Computed values

Ga4AlP5 (Imm2) / PBE / lattice constant a 3.893 Å / lattice constant b 19.46 Å / lattice constant c 5.502 Å / density 3.671 g/cm³ / mean distance to the nearest neighbour 2.381 Å / shortest distance between two atoms 2.378 Å
MgCdS$_2$ (P3m1) / PBE / lattice constant a 4.118 Å / lattice constant c 6.663 Å / density 3.409 g/cm³ / mean distance to the nearest neighbour 2.493 Å / shortest distance between two atoms 2.471 Å
GeSi$_7$ (P$\bar{4}$3m), substitutional B impurity at the Ge site, substituted fraction x = 1/8 / PBE / lattice constant a 5.477 Å / mean distance from the doped site to its 4 nearest neighbours 2.084 Å / change in volume per atom -1.673 %
Zn3SiGe2N6 (C2/m) / r²SCAN / lattice constant a 5.049 Å / lattice constant b 8.748 Å / lattice constant c 5.282 Å
NiAu (P4/mmm) / PBE / lattice constant a 2.931 Å / lattice constant c 3.343 Å / density 14.78 g/cm³ / mean distance to the nearest neighbour 2.663 Å / shortest distance between two atoms 2.663 Å
MnBi$_2$Se$_2$Te$_2$ (P1) / PBE+D3(BJ) / lattice constant a 4.152 Å / lattice constant b 4.163 Å / lattice constant c 13.19 Å
Ti$_2$CGe MAX phase / r²SCAN / lattice constant a 3.087 Å / lattice constant c 12.91 Å [experiment: a = 3.078 Å (powder)]
YBCO (YBa2Cu3O7) / PBE / lattice constant a 3.837 Å / lattice constant b 3.923 Å / lattice constant c 11.81 Å [experiment: a = 3.813, b = 3.88, c = 11.633 Å (diffraction, on the paper's own axes)]
In3GaTe2Se2 (P3m1), Al substituting for In (next to 1 In and 3 Se), 1 in 12 / PBE+D3(BJ) / lattice constant a 4.099 Å / lattice constant c 16.91 Å / mean distance from the doped site to its 4 nearest neighbours 2.529 Å / change in volume per atom -1.040 %
In (P6$_3$/mmc) / PBEsol / lattice constant a 3.302 Å / lattice constant c 10.85 Å / density 7.442 g/cm³ / mean distance to the nearest neighbour 3.302 Å / shortest distance between two atoms 3.302 Å [experiment: In (tetragonal, I4/mmm): density = 7.286 g/cm³]
cubic TiC, substitutional Ta impurity at the Ti site, substituted fraction x = 1/16 / r²SCAN / lattice constant a 4.343 Å / mean distance from the doped site to its 6 nearest neighbours 2.183 Å / change in volume per atom 0.684 %
Zn$_4$GeSiO$_8$ (I$\bar{4}$) / PBEsol / lattice constant a 7.084 Å / lattice constant c 6.553 Å
MgAg$_3$ (I4/mmm) / PBEsol / lattice constant a 4.068 Å / lattice constant c 8.195 Å / density 8.521 g/cm³ / mean distance to the nearest neighbour 2.876 Å / shortest distance between two atoms 2.876 Å
Sn2GeSi (P3m1), Ga substituting for Sn (site 3 of 4), 1 in 16 / PBEsol / lattice constant a 4.224 Å / lattice constant c 14.09 Å / mean distance from the doped site to its 4 nearest neighbours 2.539 Å / change in volume per atom -1.602 %
Ti, (10-10) film, slab thickness of about 10 Å / PBEsol / lattice constant a 2.900 Å / lattice constant b 4.585 Å / mean distance to the nearest neighbour 2.805 Å / height between the outermost atoms 8.239 Å
TiSiC2 (P3m1), Al substituting for Si (site 1 of 2), 1 in 8 / r²SCAN / lattice constant a 3.213 Å / lattice constant c 10.59 Å / mean distance from the doped site to its 4 nearest neighbours 2.021 Å / change in volume per atom 1.051 %
HfTiSe$_4$ (P$\bar{3}$m1), substitutional S impurity at the Se site (next to 3 Ti), substituted fraction x = 1/16 / r²SCAN+D3(BJ) / lattice constant a 3.645 Å / lattice constant c 12.17 Å / mean distance from the doped site to its 3 nearest neighbours 2.443 Å / change in volume per atom -0.695 %
CuAu-ordered AlGaN$_2$, substitutional Ge impurity at the N site, substituted fraction x = 1/16 / PBE / lattice constant a 3.220 Å / lattice constant c 4.559 Å / mean distance from the doped site to its 4 nearest neighbours 2.296 Å / change in volume per atom 5.544 %
BaNi2P4 (I4/mmm), Ca substituting for Ba, 1 in 4 / PBEsol / lattice constant a 6.525 Å / lattice constant c 5.594 Å / mean distance from the doped site to its 24 nearest neighbours 3.466 Å / change in volume per atom -1.425 %
MgCdZnO$_3$ (Imm2), substitutional Sb impurity at the Cd site, substituted fraction x = 1/5 / PBE / lattice constant a 3.381 Å / lattice constant b 3.407 Å / lattice constant c 14.47 Å / mean distance from the doped site to its 4 nearest neighbours 2.160 Å / change in volume per atom 1.206 %
Al$_4$HfZrC$_5$ (Cm), substitutional Ge impurity at the Al site (site 2 of 4), substituted fraction x = 1/12 / PBE / lattice constant a 5.777 Å / lattice constant b 3.336 Å / lattice constant c 13.86 Å / mean distance from the doped site to its 4 nearest neighbours 1.996 Å / change in volume per atom -0.012 %
TlGaSeTe (R3m), Bi substituting for Te, 1 in 7 / r²SCAN+D3(BJ) / lattice constant a 4.130 Å / lattice constant c 24.58 Å / mean distance from the doped site to its 3 nearest neighbours 2.700 Å / change in volume per atom -0.019 %
TaW$_2$N$_3$ (P$\bar{6}$m2) / PBEsol / lattice constant a 2.877 Å / lattice constant c 17.21 Å
GdLaPd$_2$Sb$_4$ (P4mm) / PBE / lattice constant a 4.506 Å / lattice constant c 9.858 Å / density 8.265 g/cm³ / mean distance to the nearest neighbour 2.980 Å / mean distance from Gd to its 12 nearest neighbours 3.283 Å